Simulation summary

Sr2Sc2O5 [C2/m], Mg on Sc's site | the study of a defect (r2SCAN, against HSE06's band edges) | dopant formation energy at mid-gap: -0.39 eV
alpha-AlF3 | r2SCAN | bulk modulus B: 47 GPa [observed: bulk modulus 53.06 GPa (powder, 295 K, diamond-anvil X-ray diffraction)]